Calculated properties

| Crystal | Space group | Case | Theory | Remark | Result | experiment |
|---|---|---|---|---|---|---|
| BaSrHf2O6 | Fm-3m | - | PBEsol | - | lowest optical phonon at the zone centre (negative if imaginary) -137.1 cm⁻¹ | - |
| hexagonal CuAl | P-6m2 | -2.25% strain applied along the [0001] axis | LDA | - | volume 13 Å³/atom | unstrained CuAl (C2/m): volume = 14.03 Å³/atom (diffraction) |
| Ta2VNbO10 | Amm2 | at 20 GPa | PBE | - | volume 14 Å³/atom | - |
| tetragonal Ba$_2$TiTaO$_6$ | P4/mmm | - | RPBE | - | density of states within about 0.2 eV of the Fermi level 0.241 states/eV per atom | - |
| trigonal PbVCSn | P3m1 | - | PBE | - | volume 21 Å³/atom | - |
| monoclinic Ge$_6$SSe$_3$Te$_2$ | Pm | - | LDA | doubtful: the gap is so narrow that the bands may be inverted | hole mass (harmonic mean over directions) 0.072 m_e | - |
| WMo2N3 | P63/mmc | - | PBE | - | calculated band gap 0.0 eV | - |
| CoAgIn5Sn | P4mm | at 1.5 GPa | PBEsol | - | lattice constant a 3.112 Å; lattice constant c 17.25 Å; density 8.544 g/cm³; mean distance to the nearest neighbour 2.902 Å | - |
| MoCrSi2 | P21 | +1.6% biaxial strain in the (100) plane | r²SCAN | - | density of states within about 0.2 eV of the Fermi level 0.861 states/eV per atom; energy relative to the unstrained cell 9.163 meV/atom; mean in-plane stress, positive in tension 6.513 GPa | - |
| tetragonal CdTeMoO$_6$ | P-42$_1$m | ε$_{biax}$ = +2.4% in the (001) plane | rev-vdW-DF2 | doubtful | hole mass (harmonic mean over directions) 1.832 m_e | - |
| MnFeBr$_4$ | - | 2D sheet, uniaxially strained in-plane by +1%, normal to a shortest lattice vector | RPBE | - | density of states at the Fermi level 0.840 states/eV per atom; spin polarisation near the Fermi level -100 %; largest spin moment on one atom 4.359 μB | - |
| tetragonal ordered ZnGe$_{0.25}$Si$_{0.75}$N$_2$ | P-4 | (110) in-plane biaxial strain of +1.6%, no out-of-plane cell relaxation | vdW-DF-C09 | - | calculated band gap 2.8 eV | - |
| tetragonal Sr$_2$BiTaO$_6$ | P4/mmm | - | PBE | - | density of states within about 0.2 eV of the Fermi level 0.092 states/eV per atom | - |
| vacancy-ordered double perovskite Cs$_2$SnCl$_6$ | Fm-3m | - | MACE-MPA-0 (machine-learned potential) | - | longitudinal speed of sound in a polycrystal 2.319 km/s; transverse speed of sound in a polycrystal 1.375 km/s; elastic Debye temperature 139.1 K | - |
| monoclinic ordered W$_{0.5}$Mo$_{0.5}$Te$_2$ | Pm | +3% [010]/[001] shear strain | rVV10 | - | density of states within about 0.4 eV of the Fermi level 0.331 states/eV per atom; energy relative to the unstrained cell 1.535 meV/atom; shear stress 0.598 GPa | - |
| orthorhombic W$_2$Mo | Cmme | ε$_{biax}$ = +2.4% in the (001) plane | PBEsol | - | density of states within about 0.2 eV of the Fermi level 0.506 states/eV per atom | - |
| Zr3Nb2N5 | R-3m | - | SevenNet-0 (machine-learned potential) | - | shear modulus (Hill average) 84.34 GPa; Young's modulus (Hill average) 230.4 GPa; elastic constant C11 390.6 GPa; elastic constant C12 223.2 GPa; elastic constant C13 247.1 GPa; elastic constant C33 363.3 GPa | - |
| tetragonal Na$_3$HI$_2$ | P4/mmm | - | PBE+D3 | - | electron effective mass 0.35 m_e | - |
| CsVBr3 | P63/mmc | +3% biaxial strain in the (10-10) plane | r²SCAN | not the ground state | magnetic moment 0.6 μB/atom | - |
| monoclinic HfZr$_4$C$_2$N$_3$ | Cm | - | PET-MAD-S 1.6 (machine-learned potential) | - | bulk modulus 213 GPa | - |
| monoclinic ordered Ge$_{0.5}$Si$_{0.5}$O$_2$ | Cc | (100) in-plane biaxial strain of +2%, no out-of-plane cell relaxation | HSE06@PBE | - | calculated smallest direct gap 6.546 eV | - |
| tetragonal CdFeO$_2$ | P4/mmm | - | LAK | - | density of states within about 0.2 eV of the Fermi level 0.272 states/eV per atom; mean Fermi velocity 3.864 10⁵ m/s; spin polarisation near the Fermi level -56.75 %; largest spin moment on one atom 3.594 μB | - |
| GeBiSbTe4 | R3m | - | rev-vdW-DF2 | - | lattice constant a 4.323 Å; lattice constant c 40.19 Å; density 6.999 g/cm³; mean distance to the nearest neighbour 3.024 Å | - |
| layered LiRhO$_2$ | - | - | PBE | - | shear modulus (Hill average) 46.88 GPa; Young's modulus (Hill average) 123.9 GPa; elastic constant C11 239.9 GPa; elastic constant C12 104.8 GPa; elastic constant C13 61.85 GPa | - |